Simulation summary

- B1 CaO, +1.6% uniaxial strain along [110], other dimensions held: TPSSh calculated E_g^dir 5.061 eV [experimental value: unstrained CaO (NaCl type, Fm-3m): smallest direct gap 6.88 eV (single crystal, 2 K, direct gap at X point)]
- MgZn5Se4Te2 (P31m): B3PW91 calculated E_g^dir 2.623 eV
- NaLaTe2 (R-3m): DD-r2SCANH calculated E_g^dir 3.188 eV
- CsI2 (C2/m), +2.25% shear strain between [010] and [100]: r2SCAN meta-GGA calculated E_g^dir 1.886 eV
- ordered Ge0.3Si0.7 (Imm2): HSE06 hybrid DFT calculated E_g^dir 0.982 eV
- Cu2InGaSe2Te2 (C2): B3PW91 calculated E_g^dir 1.203 eV
- In2GaAlP4 (Cm): GW (G0W0 from HSE06) calculated E_g^dir 2.194 eV
- ordered Hf0.75Zr0.25S2 (P2/m): HSE06 hybrid DFT calculated E_g^dir 1.326 eV
- BeZnSTe (R3m), +1.6% uniaxial strain along [0001], other dimensions held: HSE06 hybrid DFT calculated E_g^dir 1.674 eV
- stannite Cu2CdSnS4 (I-42m), +3.6% uniaxial strain along [100]: B1WC calculated E_g^dir 1.046 eV, energy difference ΔE with respect to the unstrained lattice 3.622 meV/atom, uniaxial stress (tension positive) 1.668 GPa [experimental value: unstrained Cu2CdSnS4 (stannite, I-42m): band gap 1.29 eV (direct)]
- HfTi3Si2C6 (P3m1), -1.5% biaxial strain in the (0001) plane: DD-PBE0 calculated E_g^dir 1.099 eV
- alpha-TeO2: HSE06 hybrid DFT calculated E_g^dir 4.218 eV [experimental value: smallest direct gap 3.79 eV (alpha-TeO2 (paratellurite), powder, diffuse reflectance spectroscopy)]
- Hg2Zn5S5Te2 (R3m): r2SCANh+SOC calculated E_g^dir 0.417 eV
- MgZnO2 (R-3m), +3.6% shear strain between [0001] and [11-20]: RS-DDH calculated E_g^dir 5.487 eV [experimental value: MgZnO2 (alloy, P63mc): band gap 4.5 eV (film)]
- Na2Mg2PBi (P4mm): DFT (PBEsol) calculated E_g^dir 0.404 eV
- Pb6CdSe7 (I4/mmm): HSE06 hybrid DFT calculated E_g^dir 0.910 eV
- RbKMg2As2 (P4mm), on the lattice of RbKMg2P2: DD-RSH-CAM calculated E_g^dir 2.413 eV
- In2Al5As6Sb (R3m): HSE06 hybrid DFT calculated E_g^dir 0.388 eV
- 3R-MoS2, -1.6% biaxial strain in the (0001) plane: HSE06+D3(BJ) calculated E_g^dir 2.429 eV
- K2Ta2SeS3 (P3m1): DD-RSH-CAM+SOC calculated E_g^dir 1.286 eV
- AlSiP (R3m), +2.25% biaxial strain in the (11-20) plane: DFT (PBEsol) calculated E_g^dir 1.612 eV
- Na2Li2CaP2 (R-3m), on the lattice of Na2Li2SrP2: HSE06 hybrid DFT calculated E_g^dir 1.727 eV
- Sn3Ge2SiN8 (R3m), at 3 GPa: HSE06 hybrid DFT calculated E_g^dir 2.108 eV
- Ca4B2O6BrCl (P3m1): DD-r2SCANH calculated E_g^dir 6.595 eV
- ordered Ga0.5Al0.5N (P3m1), +1.2% biaxial strain in the (10-10) plane: DFT-LDA calculated E_g^dir 2.786 eV
- Na2CdCl4 (Cmmm), on the lattice of Na2CdBr4: r2SCAN+D4 calculated E_g^dir 4.496 eV
- Ra3SrS4 (Cmmm): HSE06 hybrid DFT calculated E_g^dir 3.228 eV
- CaSn2S3 (P-3m1): DD-RSH-CAM calculated E_g^dir 0.836 eV
- Mg2CdZnTe4 (Cm), -0.75% uniaxial strain along [010]: HSE06 hybrid DFT calculated E_g^dir 2.298 eV
- ScZnAlO4 (R3m), +1.2% uniaxial strain along [0001]: mTASK calculated E_g^dir 4.997 eV
- RbLi2ScAs2 (P-3m1), on the lattice of RbLi2ScSb2: AM05 calculated E_g^dir 0.793 eV
- LaInF6 (Fm-3m), +2% biaxial strain in the (001) plane: DSH+SOC calculated E_g^dir 12.54 eV